Calculated properties

Q: What does RS-DDH give for Zn<sub>3</sub>S<sub>2</sub>Se (P-4m2)?
A: The computed energy gap is 3.04 eV.

As measured, LaGaO3 (Pnma) has a band gap of 4.4 eV.
Q: What does HSE12s give for rhombohedral perovskite LaGaO<sub>3</sub>?
A: The computed energy gap is 5.89 eV.